formula & space group & system & theory & remark & result & lab value \\
\hline
orthorhombic BaSrNiO$_{3}$ & Imm2, No. 44 & - & PBEsol & - & total magnetic moment per atom 0.0 μB per atom & - \\
rock-salt caesium chloride & - & at 1 GPa & r2SCAN & - & lattice parameter a 6.866 Å; density 3.454 g cm⁻³; average nearest-neighbour interatomic distance 3.433 Å; smallest first-neighbour distance of chlorine 3.433 Å; longest Cl–X distance (X = first-shell neighbor) 3.433 Å; relative volume change -5.725 % & CsCl (halite type, Fm-3m) at ambient pressure: density 3.23 g/cm³ (high-temperature phase); CsCl (β, rock salt, Fm-3m) at ambient pressure: a = 7.02 Å (near transition point, 445 C) \\
InNbO4 & Cmmm & - & GLLB-SC & - & calculated direct gap E$_{g}$,dir 4.346 eV & - \\
rhombohedral LiFe$_{6}$Ga$_{4}$ & R$\bar{3}$m, No. 166 & - & MACE-MPA-0 (machine-learned potential) & without LO-TO splitting & highest phonon wavenumber at q = 0 (without LO–TO splitting) 489 cm⁻¹ & - \\
trigonal HfTiS$_{4}$ & P$\bar{3}$m1, No. 164 & biaxial ε$_{∥}$ = -2%, (0001) plane & r2SCAN+D3(BJ) & - & cell volume per atom 20 Å3/atom & - \\
monoclinic caustic soda & - & under uniaxial strain of -3% in the [100] direction, other dimensions fixed & PBE & - & strain energy per atom 3.137 meV/atom; uniaxial stress (tension positive) -2.622 GPa & - \\
trigonal Ga$_{2}$BP$_{3}$ & P3m1, No. 156 & - & PET-OMAD-S (machine-learned potential) & - & stiffness matrix element C44 53.05 GPa; VRH Poisson's ratio 0.254; H$_{V}$ (empirical estimate) 8.681 GPa; aggregate compressional wave velocity V$_{P}$ 6.647 km s⁻¹; transverse elastic wave velocity in the polycrystal 3.819 km s⁻¹; θ$_{D}$ from elastic constants 490.4 K & - \\
trigonal Ga$_{6}$Al$_{2}$TeSe$_{7}$ & P3m1, No. 156 & at 2 GPa & r2SCAN+D3(BJ) & - & relative volume change -5.469 % & - \\
BN & P-6m2 & started as P-6m2 & LDA & - & G$_{H}$ 97.08 GPa; Young's modulus (Voigt–Reuss–Hill average) 236.5 GPa; stiffness matrix element C11 907.8 GPa; stiffness matrix element C12 208.2 GPa; stiffness matrix element C13 -0.26 GPa & BN (hexagonal, P63/mmc): Young's modulus 33.78 GPa (ceramic, 298 K, hot-pressed, perpendicular to pressing); BN (zincblende, F-43m): shear modulus 410 GPa (ceramic, resonance ultrasound spectroscopy with micromechanics correction) \\
rhombohedral Ca$_{3}$Mg$_{3}$Gd$_{2}$ & R$\bar{3}$m, No. 166 & biaxial ε$_{∥}$ = -1.2%, (0001) plane & PBEsol & - & ε$_{zz}$ (z normal to the (0001) plane) 0.419 % & - \\
monoclinic AlB$_{2}$N$_{3}$ & Cm, No. 8 & under uniaxial strain of +2% in the [001] direction, other dimensions fixed & GW (G0W0@PBE) & - & calculated E$_{g}$ 4.1 eV & - \\
tetragonal Ni$_{2}$GaAl & P4/mmm, No. 123 & - & PBE & - & DOS within ~0.2 eV of E$_{F}$ 0.425 states/eV per atom; ⟨v$_{F}$⟩ 6.936 10⁵ m/s & - \\
Cd4SeTe3 & P-4m2 & on the lattice of Hg4SeTe3 & HSE03 & - & calculated direct gap E$_{g}$,dir 1.236 eV & - \\
monoclinic In$_{8}$Te$_{2}$Se$_{3}$S$_{3}$ & Cm, No. 8 & - & r2SCAN+D3(BJ) & - & formation energy from the elements -0.6 eV per atom & - \\
hexagonal iron palladium & P6$_{3}$/mmc, No. 194 & biaxial ε$_{∥}$ = -2%, (0001) plane & PBE & - & DOS within ~0.2 eV of E$_{F}$ 0.702 states/eV per atom; ⟨v$_{F}$⟩ 4.253 10⁵ m/s; near-E$_{F}$ spin polarization -60.38 %; largest on-site spin moment 2.934 μB & unstrained FePd (CuAu (L1_0) type, ordered, P4/mmm): ordered moment 2.9 μB (for Fe, extrapolated to 0 K, neutron diffraction and magnetization) \\
orthorhombic In$_{2}$Ga$_{2}$PSb$_{3}$ & Amm2, No. 38 & biaxial ε$_{∥}$ = +0.8%, (001) plane & PET-OMat-S (machine-learned potential) & - & cell volume per atom 31 Å3/atom & - \\